{"formula": "NaSb", "sg": "P21/c, monoclinic", "observed": "volume 29.80 Å³/atom (diffraction)", "xc": "vdW-DF2", "volume [Å³/atom]": 32.2}